HISS gives neutral antisite S on the Se sublattice (next to 2 Hf and 1 Zr) in a sheet of Hf2ZrS2Se4 (cell size N_atoms = 27) a calculated widest gap near the Fermi level of 1.905 eV and a calculated gap between filled and empty levels of 1.905 eV.

HSE predicts that Mg2Cd2SeTe3 (R3m) has a calculated widest gap near the Fermi level of 1.575 eV and a calculated gap between filled and empty levels of 1.575 eV.

HSE predicts that a substitutional Bi impurity at the Be site in B3 BeSe (on 1 of 27 sublattice sites) has a calculated widest gap near the Fermi level of 1.814 eV and a calculated gap between filled and empty levels of 0.000 eV. When undoped BeSe (F-43m) is measured, the band gap is 4.2 eV.

DD-RSH-CAM gives CdZn5S2Se4 (P1) a calculated widest gap near the Fermi level of 2.886 eV and a calculated gap between filled and empty levels of 2.886 eV.

DSH gives a substitutional Br impurity at the Cl site (site 5 of 5) in lithium copper chloride Li4CuCl5 (R3m) (dopant: Br, 20%) (remark: doubtful: the k-mesh, or the interpolation on it, may be too coarse) a calculated widest gap near the Fermi level of 6.863 eV and a calculated gap between filled and empty levels of 6.863 eV.

DD-r²SCANH predicts that a substitutional Ga impurity at the Si site in SiSSe (C2/m) (on 1 of 12 sublattice sites) has a calculated widest gap near the Fermi level of 2.986 eV, a net spin moment of the cell of 1 μB and a largest spin moment on one atom of 0.143 μB.

HSE12 gives ilmenite-type CaSnO3 a calculated widest gap near the Fermi level of 5.290 eV and a calculated gap between filled and empty levels of 5.290 eV. Experimentally, it has a band gap of 4.4 eV (powder, optical absorption).

HSE predicts that Pb6S2SeTe3 (C2) has a calculated widest gap near the Fermi level of 0.945 eV and a calculated gap between filled and empty levels of 0.945 eV.

HSE gives a substitutional In impurity at the Hg site in Ag2HgGeS3Se (Cm) (on 1 of 4 sublattice sites) a calculated widest gap near the Fermi level of 0.828 eV and a calculated gap between filled and empty levels of 0.000 eV.

LDA gives a neutral vacancy on the Cd sublattice in a sheet of cadmium zinc selenide CdZn2Se3 (cell size N_atoms = 36) a calculated widest gap near the Fermi level of 1.967 eV and a calculated gap between filled and empty levels of 0.000 eV.

r²SCAN predicts that a substitutional In impurity at the Cd site (site 2 of 4) in MgCd4S2Se3 (Cm) (on 1 of 12 sublattice sites) has a calculated widest gap near the Fermi level of 1.038 eV and a calculated gap between filled and empty levels of 0.000 eV.

GGA-PBEsol gives a substitutional Br impurity at the Mg site in cubic MgO2 (on 1 of 8 sublattice sites) a calculated widest gap near the Fermi level of 1.728 eV and a calculated gap between filled and empty levels of 0.379 eV. Experimentally, MgO2 (Pa-3) has an optical gap of 4.41 eV (nanostructure, UV-Vis absorption).

HSE gives a neutral Se interstitial in MgZn5Se2Te4 (P3m1) (36-atom cell) a calculated widest gap near the Fermi level of 1.222 eV and a calculated gap between filled and empty levels of 1.222 eV.

HSE predicts that the francium sodium iron chloride Fr2NaFeCl6 (Fm-3m) has a calculated widest gap near the Fermi level of 3.100 eV, a calculated gap between filled and empty levels of 3.100 eV and a largest spin moment on one atom of 4.199 μB.

r²SCAN+D3(BJ) gives a neutral vacancy on the Br sublattice in ZrBr2I2 (P-1) (cell size N_atoms = 30) a calculated widest gap near the Fermi level of 1.306 eV and a calculated gap between filled and empty levels of 0.886 eV.

r²SCANh predicts that a substitutional La impurity at the Y site in 2H-YCuO2 (P63/mmc) (on 1 of 8 sublattice sites) has a calculated widest gap near the Fermi level of 3.610 eV and a calculated gap between filled and empty levels of 3.610 eV. In experiments on undoped YCuO2 (phase not stated), the optical gap is 3.5 eV.

LDA gives the sodium aluminum lead oxide NaAlPb2O6 (R3) a calculated widest gap near the Fermi level of 0.647 eV and a calculated gap between filled and empty levels of 0.647 eV.

HISS predicts that BaZrSiO5 (C2/c) has a calculated widest gap near the Fermi level of 6.586 eV and a calculated gap between filled and empty levels of 6.586 eV.

HSE predicts that a substitutional In impurity at the Ge site in Ta2GeO6 (Cc) (on 1 of 4 sublattice sites) has a calculated widest gap near the Fermi level of 1.449 eV, a calculated gap between filled and empty levels of 1.449 eV, a net spin moment of the cell of 1 μB and a largest spin moment on one atom of 0.235 μB.

LDA gives a substitutional Ni impurity at the Ge site in β-Ge3N4 (P63/m) (dopant: Ni, 16.7%) (remark: doubtful: the moment doesn't fit the electron count, so bands are partly filled on this k-mesh) a calculated widest gap near the Fermi level of 0.508 eV and a calculated gap between filled and empty levels of 0.000 eV.

r²SCAN+SOC gives beta-TaNO (P21/c) a calculated widest gap near the Fermi level of 2.361 eV and a calculated gap between filled and empty levels of 2.361 eV. In experiments on TaNO (P21/c), the band gap is 2.4 eV (powder, metal-loaded photocatalyst).

HSE predicts that tetradymite-type Sb2SeTe2 (R-3m) has a calculated widest gap near the Fermi level of 0.344 eV and a calculated gap between filled and empty levels of 0.344 eV. Experiment gives it a band gap of 0.34 eV (296 K, optical transmission).

GGA-PBEsol gives a neutral vacancy on the S sublattice (site 1 of 6) in Zn7S6Te (Cm) (cell size N_atoms = 42) a calculated widest gap near the Fermi level of 1.128 eV and a calculated gap between filled and empty levels of 1.128 eV.

HSE predicts that a substitutional Ge impurity at the Sb site in cesium rubidium cadmium antimonide CsRbCd2Sb2 (P-3m1) (on 1 of 8 sublattice sites) (remark: doubtful: the run may have ended in a false, metastable or unconverged electronic or spin state) has a calculated widest gap near the Fermi level of 0.495 eV, a calculated gap between filled and empty levels of 0.000 eV, a net spin moment of the cell of 0.000 μB and a largest spin moment on one atom of 0.000 μB.